Simulation summary

PET-OMat-S (machine-learned potential) gives In2CuAg [P4mm, tetragonal] (remark: doubtful: it includes the strain energy of another functional's geometry) an enthalpy of formation of 0.1 eV per atom. LDA gives ordered W0.5Mo0.5STe [Pm, monoclinic] a cell volume per atom of 22 A^3/atom. GGA-PBEsol gives LaVO3 [Pm-3m] (remark: not the ground state) an enthalpy of formation of -3.0 eV per atom. r²SCAN gives a freestanding sheet of ordered AlSe0.5S0.5 a conduction band minimum below the vacuum level of 3.4 eV. GGA-PBEsol gives Y2Tl2S3O [Pm, monoclinic] ((001) in-plane biaxial strain of -1%) a computed min. direct gap of 1.798 eV. GGA-PBE predicts that InCsCl2 [Cmcm, orthorhombic] has a maximum first-shell bond length around chlorine of 3.566 Å. PET-MAD-S 1.6 (machine-learned potential) predicts that C15 LaMg2 [Fd-3m] has a cell volume per atom of 28 A^3/atom. When it is measured, the volume is 28.14 Å³/atom (diffraction). GGA-PBEsol gives ordered Hf1.5Zr0.5N [Amm2, orthorhombic] a unit-cell parameter a of 3.235 Å, a unit cell dimension b of 7.473 Å, a c of 7.544 Å, a density of 11.92 g/cm^3, a ⟨d_NN⟩ of 2.217 Å and a shortest Hf–neighbor distance in the first coordination shell of 2.210 Å. PET-MAD-S 1.6 (machine-learned potential) gives ordered W0.5Mo0.5O3 [P4mm, tetragonal] ((001) in-plane biaxial strain of -1.5%) a cell volume per atom of 14 A^3/atom. WC predicts that SnPbTe2 [P4/mmm, tetragonal] (+1.6% uniaxial deformation along [001]) has a cell volume per atom of 33 A^3/atom. r²SCAN predicts that SiO2 [Cm] has a computed min. direct gap of 6.229 eV. As measured, SiO2 (P42/mnm) has an optical gap of 8.75 eV (single crystal, 290 K, optical absorption threshold). rev-vdW-DF2 predicts that ordered In0.5Sc0.5N [P3m1, trigonal] (-1% uniaxial deformation along [1-100]) has a cell volume per atom of 15 A^3/atom. GGA-PBE gives VK2AsO6 [Fm-3m, cubic] (9 GPa) a cell volume per atom of 11 A^3/atom. GGA-PBE predicts that Cd3Mg4O7 [R-3m, rhombohedral] (at the lattice parameters of Mg4Zn3O7) has an electron effective mass m* of 0.30 m_0. GGA-PBE gives ordered Ta0.5Nb0.5 [Pm-3m, cubic] (remark: without LO-TO splitting) a highest Γ-point phonon frequency of 189 cm⁻¹. MACE-MPA-0 (machine-learned potential) gives CoMnLi2P2 [P-4m2, tetragonal] ((001) in-plane biaxial strain of -1%) a softest optical mode frequency at q = 0 (negative if unstable) of 177.6 cm⁻¹. r²SCAN predicts that SnZrSrBaO6 [P4_2/mmc, tetragonal] (remark: doubtful) has an electron effective mass m* of 0.50 m_0. LDA predicts that ZrLa2PbO6 [P2_1/c, monoclinic] has a hole conductivity effective mass (directional harmonic mean) of 1.677 m_0. GGA-PBE predicts that RuHfSr3O7 [I4mm, tetragonal] has a spin polarization near the Fermi level of -46.99 % and a maximum atom-resolved spin moment of 1.470 μ_B. GGA-PBEsol predicts that fluorite TiO2 [Fm-3m, cubic] has an electron effective mass m* of 0.68 m_0. When TiO2 (anatase, I41/amd) is measured, the electron mass is 1 m_e (smallest effective mass, slightly oxygen-deficient). GGA-PBE predicts that SnSi5 [Imm2, orthorhombic] (remark: doubtful) has an electron effective mass m* of 0.27 m_0. PW91 predicts that ordered ZnSn0.5Ge0.5O3 [R3, rhombohedral] (8 GPa) has a computed min. direct gap of 2.044 eV. CHGNet 0.3.0 (machine-learned potential) gives WZrO4 [P2/c, monoclinic] (remark: without LO-TO splitting) a highest Γ-point phonon frequency of 747 cm⁻¹. GGA-PBE predicts that NbTi3ZrN5 [I4mm, tetragonal] has an enthalpy of formation of -1.5 eV per atom.